Calculated properties

Ga₂BaO₄ (Fd3̄m)
functional: GGA-PBEsol
static ε_r: 15.4

MgRbH₂F (P4/mmm), +1.5% uniaxial deformation along [110]
functional: SOGGA11
static ε_r: 18.3

alpha-ZnP₂ (P4₃2₁2), under biaxial strain of +1% in the (001) plane
functional: GGA-PBEsol
static ε_r: 11.1
lab value: unstrained ZnP2 (P21/c): static permittivity 9.3 (along c)

hexagonal La₂O₃
functional: PBEsol+D3(BJ)
static ε_r: 23.7
lab value: static permittivity 30 (approximate value)

moganite (SiO₂), under biaxial strain of +3% in the (100) plane, other dimensions fixed
functional: GGA-PBEsol
static ε_r: 4.4
lab value: unstrained SiO2 (amorphous): static permittivity 3.9 (298 K)

Pt₃PdTi₄Ge₄ (P4̄3m)
functional: r²SCAN
remark: doubtful
static ε_r: 23.0

Ta₂K₂SeS₃ (P3m1)
functional: GGA-PBEsol
remark: doubtful
static ε_r: 12.1

InGaB2N4 (I-42m)
functional: GGA-PBEsol
static ε_r: 13.8